{"formula": "LuLa3Se6", "sg": "Pnnm", "xc": "DFT-HSE06", "calculated bandgap [eV]": 1.01, "observed": "band gap = 1.26 eV (powder, diffuse reflectance)"}
{"formula": "ThBaF6", "sg": "Pm-3", "xc": "DFT-HSE06", "calculated bandgap [eV]": 6.55}